Computed values

compound; symmetry; system; theory; volume [Å³/atom]; experiment
Co1 Si1 V1; F-43m; -; PBEsol; 13; Co1 Si1 V1 (Pnma): volume 12.23 Å³/atom (293 K, diffraction)
BaTiO3; Amm2; -; SevenNet-l3i5 (machine-learned potential); 14; volume 12.85 Å³/atom (diffraction)
Mn2SeTe; P-6m2; +0.5% biaxial strain in the (11-20) plane; PBE; 21; -
C1 Ge2 Si3; P3m1; -; PET-OMat-S (machine-learned potential); 18; -